PBEsol run on TaW2Ge2Si4 in Cm finished: cell length a = 12.24 Å, b = 4.605 Å, lattice constant c = 4.636 Å, density = 10.45 g/cm³, mean nearest-neighbour distance = 2.642 Å, lattice angle β of the conventional cell = 101.3 °
PBE run on Ni1 O4 Sb2 in P42/mbc (remark: not the ground state) finished: cell length a = 8.466 Å, lattice constant c = 6.081 Å [measured: a = 8.367, c = 5.922 Å (tetragonal)]
r2SCAN run on Rh1 Ru3 in P-6m2 finished: cell length a = 2.704 Å, lattice constant c = 8.565 Å
rVV10 run on Cu1 O2 Sn1 in P4mm, Sb dopant on a Cu site (SbCu), substitution level 1/8 finished: cell length a = 3.875 Å, lattice constant c = 4.409 Å, mean distance between the dopant and its 4 nearest neighbours = 2.154 Å, change in cell volume per atom = 2.380 %
r2SCAN run on wurtzite SiGe in P63mc, Bi substituting for Ge, 1 in 18 finished: cell length a = 3.937 Å, lattice constant c = 6.471 Å, mean distance between the dopant and its 4 nearest neighbours = 2.650 Å, change in cell volume per atom = 2.112 %
PBEsol run on MnP-type IrSi in Pnma finished: cell length a = 5.533 Å, b = 3.243 Å, lattice constant c = 6.261 Å, density = 13.03 g/cm³, mean nearest-neighbour distance = 2.412 Å, min. internuclear distance = 2.412 Å [measured: a = 5.546 Å (powder, on the paper's own axes), density 13.1 g/cm³]
PBEsol run on osmium (Os) in P63/mmc finished: cell length a = 2.729 Å, lattice constant c = 4.311 Å [measured: a = 2.735, c = 4.319 Å (hcp, 298 K)]
PBE run on Ge1 N4 Si2 in I-42d finished: cell length a = 6.584 Å, lattice constant c = 6.680 Å
PBEsol run on Hf1 Si2 Ti1 in P21/m finished: cell length a = 5.100 Å, b = 3.686 Å, lattice constant c = 6.674 Å, density = 7.480 g/cm³, mean nearest-neighbour distance = 2.516 Å, lattice angle β of the conventional cell = 91.06 °
r2SCAN run on Ga4 P1 Sb3 in P-43m, Se dopant on a Sb site (SeSb), 8.33% Se doping finished: cell length a = 5.956 Å, mean distance between the dopant and its 4 nearest neighbours = 2.593 Å, change in cell volume per atom = -0.333 %
rVV10 run on VMoSTe3 in P3m1, As substituting for Te (site 2 of 3), 1 in 12 finished: cell length a = 3.495 Å, lattice constant c = 13.57 Å, mean distance between the dopant and its 3 nearest neighbours = 2.479 Å, change in cell volume per atom = -1.407 %
PBE run on B2 CoFe finished: cell length a = 2.845 Å, density = 8.275 g/cm³, mean nearest-neighbour distance = 2.464 Å, mean separation ⟨d⟩ between iron and its 8 closest neighbors = 2.464 Å [measured: a = 2.85 Å (simple cubic), density 8.23 g/cm³ (wairauite, calculated from X-ray cell)]